First-principles data

compound	space group	system	lab value	method	remark	result
CdNi₂O₄	I4₁/amd, No. 141	-	-	PBE	-	net magnetization 0.28 μB per atom
SnSi₅Ge₆	P3m1, No. 156	substitutional Bi on the Sn site, 1 of 4 replaced	-	r²SCAN+rVV10	doubtful: it includes the strain energy of another functional's geometry	substitution energy 1.06 eV
GaAlO₃	R3, No. 146	neutral vacancy on the Ga sublattice (6-fold site), calculated in a cell of 40 atoms	GaAlO3 (alloy, R-3c): band gap 6.45 eV (film, XPS energy-loss onset)	PBEsol	-	computed largest energy gap near the Fermi level 3.836 eV; computed energy separation between the highest filled and lowest empty states 0.000 eV
VAlO₃	R3̄, No. 148	(0001)-oriented surface, t_film = 13.6 Å	-	PBEsol	-	mean nearest-neighbor separation 1.872 angstrom; geometric slab thickness excluding atomic radii 12.26 angstrom; shortest interatomic distance 1.804 angstrom
Al₄HfZrC₅	Cm, No. 8	substitutional Si on the Al site (site 2 of 4), 1 of 12 replaced	-	PBE	-	near-Fermi-level density of states (DOS, window half-width ≈ 0.4 eV) 0.092 states/eV per atom
Mg₃BeO₄	Cm, No. 8	-	-	r2SCAN	doubtful: it includes the strain energy of another functional's geometry	E_form -2.83 eV per atom
TiSiC₂	P3m1, No. 156	neutral vacancy on the Ti sublattice (site 1 of 3), calculated in a cell of 36 atoms	-	r2SCAN	-	M_tot per cell 1.918 Bohr magnetons; largest local magnetic moment (spin contribution) 0.296 Bohr magnetons
scheelite zirconium germanate	-	(001)-oriented surface, t_film = 10.5 Å	-	PBEsol	-	conduction band minimum below the vacuum level 3.77 eV
La₂SbF₂Cl	P4mm, No. 99	-	-	HSE06	-	computed largest energy gap near the Fermi level 0.602 eV; computed energy separation between the highest filled and lowest empty states 0.602 eV
SrCaH₄	Pmn2₁, No. 31	-	-	mBJ	doubtful	computed largest energy gap near the Fermi level 4.019 eV; computed energy separation between the highest filled and lowest empty states 0.416 eV
CoAuAl₃	P3m1, No. 156	neutral vacancy on the Al sublattice (9-fold site), 30-site supercell, all Δμ = 0 relative to the elemental phases	-	LDA	-	ΔE_f 2.61 eV
HfGeSiN₄	I2₁2₁2₁, No. 24	-	-	PBEsol0	-	computed band-gap energy 4.64 eV
wurtzite gallium arsenide	P6₃mc, No. 186	substitutional Fe on the Ga site, 12.5% Fe-doped	-	PBEsol	doubtful: the moment doesn't fit the electron count, so bands are partly filled on this k-mesh	M_tot per cell 3.123 Bohr magnetons; largest local magnetic moment (spin contribution) 2.616 Bohr magnetons
Cd₃HgZnTe₅	Cm, No. 8	-	-	Stillinger-Weber (force field)	without LO-TO splitting	ω_max(Γ) 256 cm-1
NbW3S4Se4	-	sheet	-	LDA	-	near-Fermi-level density of states (DOS, window half-width ≈ 0.4 eV) 0.388 states/eV per atom
V2AlB2	Cmmm	-	-	WC	-	net magnetization 0.16 μB per atom
Al₃InN₄	Pm3̄m, No. 221	neutral Al antisite on the In site, calculated in a cell of 32 atoms	-	PBEsol	-	computed largest energy gap near the Fermi level 2.024 eV; computed energy separation between the highest filled and lowest empty states 2.024 eV
CdHgTe₂	P3m1, No. 156	-	-	PBEsol	-	cell parameter a 4.593 angstrom; c lattice constant 7.525 angstrom; crystallographic density D_x 6.864 g/cm³; mean nearest-neighbor separation 2.814 angstrom; shortest interatomic distance 2.811 angstrom
Co₂Pd	Immm, No. 71	neutral vacancy on the Pd sublattice, supercell size: 27 atoms, chemical potential limit: Co-rich	-	PET-OMat-S (machine-learned potential)	-	ΔE_f 1.95 eV
VNbO₄	I4̄m2, No. 119	(100)-oriented surface, t_film = 5.8 Å	-	PBE	-	γ_surf 0.67 J m⁻²
Mg4STe3	P3m1	Sb substituting for Te (site 2 of 3), 1 in 12	-	PBE	doubtful: the moment doesn't fit the electron count, so bands are partly filled on this k-mesh	computed largest energy gap near the Fermi level 1.115 eV; computed energy separation between the highest filled and lowest empty states 0.000 eV
hafnium oxide (HfO₂)	P4₂/nmc, No. 137	(100)-oriented surface, t_film = 5.3 Å	-	PBEsol	-	IP 4.70 eV
TlAuP₂	R3m, No. 160	(112̄0)-oriented surface, t_film = 4.0 Å	-	PBEsol	-	work function 5.04 eV
NbBiCl	P3m1, No. 156	2D form, 2-layer	-	rev-vdW-DF2	-	near-Fermi-level density of states (DOS, window half-width ≈ 0.2 eV) 0.587 states/eV per atom